Calculated properties

DFT-r2SCAN gives the (110) surface of Sc5Al3 in P4/mmm (8.8 Å film) a surface energy γ of 1.3 J/m2.

HSEsol predicts that Bi substituting for P in black P in Cmce (1 in 24) has a theoretical widest DOS gap near the Fermi level EF of 0.414 eV and a theoretical ε(lowest unoccupied) − ε(highest occupied) of 0.414 eV. In experiments on undoped P (black phosphorus (orthorhombic), Cmce), the band gap is 0.33 eV (4.4 K, scanning tunneling spectroscopy).

DFT (LDA) gives an arsenic atom occupying a tellurium lattice site (site 1 of 2) in triclinic Sn2S3Te in P1, No. 1 (1-in-4 replacement) a N(E) within ~0.4 eV of EF of 0.174 states/eV per atom.

DFT-HSE06 gives the (100) surface of ZrNbNO3 in P21 (14.9 Å film) an EA of 3.9 eV.

r2SCAN+D3(BJ) gives triclinic Be2H3BO5 in P1, No. 1 a lattice constant a of 4.412 Å, a lattice parameter b of 4.426 Å, a c of 5.246 Å, a mass density of 2.092 g cm⁻³, an avg. NN distance rNN of 1.243 Å and a mean layer spacing of 5.242 Å. Measurements on Be2H3BO5 (berborite) find a density of 2.05 g/cm³.

WC gives the cubic GaV4S8 (001) surface (14.3-Å-thick slab) (remark: doubtful: it includes the strain energy of another functional's geometry) a surface energy γ of 0.4 J/m2.

DFT (LDA) gives a neutral indium antisite on the selenium site (site 1 of 4) in hexagonal GaInSe2 in P-6m2, No. 187 (vs. pure elements, 48 atoms/cell) (remark: doubtful: it includes the strain energy of another functional's geometry) a formation energy E_f of 2.5 eV.

bond-order (force field) gives tetragonal Cd5Se4Te in I-4, No. 82 an elastic stiffness constant C44 of 26.87 GPa, a νH of 0.337, a vL (polycrystal) of 3.453 km/s, a transverse elastic wave velocity in the polycrystal of 1.713 km/s and a ΘD (elastic) of 186.9 K.

BEEF-vdW gives the tetragonal GaNi7As2 (100) surface in I4/mmm, No. 139 (5.4-Å-thick slab) (remark: doubtful: the cells may differ in a second way, such as a distortion that only some of them made, so their differences needn't come from the stated change) a WF of 4.7 eV.

r2SCAN+SOC gives the hexagonal BiSnPt2 (11-20) surface in P-6m2, No. 187 (4.2-Å-thick slab) a surface energy γ of 0.6 J/m2.

DFT-r2SCAN predicts that the neutral nitrogen interstitial in rhombohedral AlCoMo3Nb3 in R3, No. 146 (supercell of 32 atoms) has a greatest distance moved by any host atom of 0.347 Å.

HSE12 gives a phosphorus atom occupying a molybdenum lattice site in MoO3-II (with 12.5% phosphorus) a theoretical widest DOS gap near the Fermi level EF of 2.967 eV, a theoretical ε(lowest unoccupied) − ε(highest occupied) of 2.967 eV, a net magnetic moment of the simulation cell (spin only) of 1 Bohr magnetons and a largest atomic spin magnetic moment of 0.673 Bohr magnetons. Experiment gives undoped MoO3 (α, orthorhombic) a band gap of 3.0 eV (bulk, approximate value).

PET-OMAD-S (machine-learned potential) predicts that a neutral Te vacancy (site 4 of 4) in Hf2NbSe2Te4 in P3m1 (36-atom cell, from the pure elements) (remark: doubtful: it includes the strain energy of another functional's geometry) has a formation energy E_f of 2.9 eV.

DFT (LDA) predicts that the tetragonal UAs2 (100) surface in P4/nmm, No. 129 (7.8-Å-thick slab) has a net magnetic moment μ of 0.3 μB per atom.

DFT-r2SCAN predicts that the hexagonal BiCuSr (11-20) surface in P-6m2, No. 187 (18.2-Å-thick slab) has a WF of 3.4 eV.

DFT-r2SCAN gives rhombohedral Co8Ti3Sc in R3m, No. 160 (remark: doubtful: a missing or small moment may come from starting with too little spin, or none) a lattice constant a of 4.685 Å, a c of 22.98 Å, a mass density of 7.528 g cm⁻³, an avg. NN distance rNN of 2.456 Å and an average distance from Co to its 6 nearest neighbors of 2.343 Å.

DFT-r2SCAN predicts that the trigonal Y3C2 (11-20) surface in P-3m1, No. 164 (5.4-Å-thick slab) has a surface energy γ of 1.7 J/m2.

DFT-r2SCAN predicts that KRbSnI6 in Pc has a mean atomic volume of 44 Å3/atom.

WC predicts that a neutral sodium monovacancy in tetragonal Na2KCsTe2 in P4mm, No. 99 (supercell of 24 atoms) has a largest atomic spin magnetic moment of 0.219 Bohr magnetons.

r2SCAN+D3(BJ)-ATM gives the rhombohedral HfCuNS (11-20) surface in R-3m, No. 166 (5.4-Å-thick slab) an EA of 4.3 eV.

rev-vdW-DF2 gives the tetragonal SnSrLi2Se4 (100) surface in I-42m, No. 121 (10.5-Å-thick slab) an EA of 4.4 eV.

DFT-r2SCAN predicts that the neutral cobalt interstitial in rhombohedral RuLaBa2O6 in R-3, No. 148 (vs. pure elements, 30 atoms/cell) (remark: not the ground state; doubtful) has a formation energy E_f of 2.5 eV.

DFT (LDA) gives a germanium atom occupying an aluminum lattice site in tetragonal Al2CuAgS4 in I-42m, No. 121 (1-in-8 replacement) (remark: doubtful) a net magnetic moment of the simulation cell (spin only) of 0.031 Bohr magnetons and a largest atomic spin magnetic moment of 0.007 Bohr magnetons.

DFT-r2SCAN gives a rhodium atom occupying a molybdenum lattice site in wolframite-type MoZnO4 (1-in-4 replacement) (remark: doubtful) a theoretical widest DOS gap near the Fermi level EF of 1.033 eV. Experiment gives MoZnO4 (P2/c) an optical gap of 3.17 eV (at an unstated temperature, by optical absorption, on a powder of microcrystals).

DFT-PBEsol gives orthorhombic CoMn2B2 in Cmmm, No. 65 a N(E) within ~0.4 eV of EF of 0.792 states/eV per atom, a spin polarisation in the vicinity of the Fermi level of -0.12 %, a shear modulus (VRH average) of 155.6 GPa, a Young's modulus (Voigt–Reuss–Hill average) of 382.0 GPa, a largest atomic spin magnetic moment of 1.732 Bohr magnetons and a νH of 0.228.

DD-RSH-CAM predicts that a neutral Al vacancy (site 2 of 3) in YGaAl6N8 in P-42m (32-atom cell) has a theoretical widest DOS gap near the Fermi level EF of 0.954 eV, a theoretical ε(lowest unoccupied) − ε(highest occupied) of 0.000 eV, a net magnetic moment of the simulation cell (spin only) of 3 Bohr magnetons and a largest atomic spin magnetic moment of 0.566 Bohr magnetons.

DFT-r2SCAN gives the (11-20) surface of Mg4Pt2PdAg in R-3m (6.7 Å film) a WF of 4.1 eV.

N12 predicts that the cubic IrYb (110) surface in Pm-3m, No. 221 (6.9-Å-thick slab) (remark: doubtful) has a N(E) within ~0.2 eV of EF of 1.113 states/eV per atom.

DFT-HSE06 predicts that a neutral gallium monovacancy (next to 3 Au and 7 Cu) in triclinic Ga4Cu7Au3 in P-1, No. 2 (vs. pure elements, 28 atoms/cell) (remark: doubtful: it includes the strain energy of another functional's geometry) has a formation energy E_f of 1.0 eV.

DFT-PBEsol gives SrEuMg2Bi4 in Cmcm an average distance from Sr to its 12 nearest neighbors of 3.582 Å.

rev-vdW-DF2 gives a rhenium atom occupying a tungsten lattice site (site 2 of 2) in orthorhombic Mo4W3Ta in Pmmm, No. 47 (1-in-12 replacement) a N(E) within ~0.4 eV of EF of 0.493 states/eV per atom.

DFT-r2SCAN predicts that orthorhombic Cu3NiNb4 in Pmm2, No. 25 has a theoretical band gap of 0.0 eV.